nickel [No. 225] by r²SCAN → electronic density of states near the Fermi level (within about 0.4 eV) 1.175 states/eV per atom, spin polarization near E_F -75.33 %, maximum local spin moment 0.810 μB [measured: ordered moment 0.6 μB (for Ni, reduced to saturation at 0 K)]